LuCo4In (F-43m): calculated and measured properties

### Net moment
| source | value | notes |
|---|---|---|
| experiment | 0.5717 μB | saturation moment per atom, single crystal, 5 K, SQUID magnetometry |
| r²SCAN | 1.072 μB/atom | calculated |